* NaCl-type cesium fluoride: GW (G0W0 from PBE) calculated Eg 8.2 eV [observed: band gap 9.9 eV (rocksalt)]
* Cs2GeCl3I3 (space group R3m), +1.5% uniaxial strain along [0001]: GW (G0W0 from PBE) calculated Eg 1.5 eV
* m-hafnium oxide: vdW-DF-cx calculated Eg 4.0 eV [observed: band gap 5.7 eV (monoclinic)]
* HfPtSe4 (space group P2/m), +1% biaxial strain in the (100) plane: GW (G0W0 from PBE) calculated Eg 0.8 eV
* C3NbTaTi (space group P3m1), +2.25% biaxial strain in (10-10), no Poisson relaxation: DFT (PBE) calculated Eg 0.0 eV
* GeO6Si2 (space group C2), (100) plane strained biaxially by +1.6%: HSE06@PBE calculated Eg 6.6 eV
* copper scandium oxide (space group R-3m), keeping the CuInO2 lattice: DFT (r2SCAN) calculated Eg 2.5 eV [observed: unstrained CuScO2 (3-layer polytype, R-3m): optical gap 3.88 eV (powder, UV-vis absorption spectra)]
* TaSi2C3 (space group P3m1): DFT (r2SCAN) calculated Eg 0.0 eV